First-principles data

With MS2, we obtain for orthorhombic HgMgTe₂ (Amm2, #38) a volume per atom of 34.0 A^3/atom.

Measurements on AlAgS2 (P3m1) find a volume of 18.14 Å³/atom (diffraction). Calculations on tetragonal AlAgS₂ (P4₂/m, #84) with PET-MAD-S 1.6 (machine-learned potential) yield a volume per atom of 27.4 A^3/atom.

Calculations on trigonal Mo₂AgScO₈ (P-3m1, #164) with PBEsol yield a volume per atom of 15.3 A^3/atom.

Calculations on BaSnS3 (Pm-3m) (at 12 GPa) with LDA yield a volume per atom of 21.6 A^3/atom.

With BEEF-vdW, we obtain for V7Cu (Im-3m) a volume per atom of 13.3 A^3/atom.

With rev-vdW-DF2, we obtain for monoclinic BiGaS (C2/m, #12) a volume per atom of 27.0 A^3/atom.

With PET-MAD-S 1.6 (machine-learned potential), we obtain for Sn4Ge2Se3Te3 (P2/m) (-1% biaxial strain in the (001) plane) a volume per atom of 27.8 A^3/atom.

With SevenNet-0 (machine-learned potential), we obtain for tetragonal K₃CsS₂ (P-4m2, #115) a volume per atom of 37.7 A^3/atom.

With GFN1-xTB (tight binding), we obtain for cubic Cu₇W (Fm-3m, #225) a volume per atom of 14.6 A^3/atom.

With r2SCAN, we obtain for HfTa2Si2C5 (R3m) a volume per atom of 13.0 A^3/atom.

Calculations on tetragonal Sn₂FeSrGe (I4mm, #107) with PET-OMat-S (machine-learned potential) yield a volume per atom of 23.6 A^3/atom.

Calculations on cubic Cu₂NbMg (Fm-3m, #225) with LDA yield a volume per atom of 14.0 A^3/atom.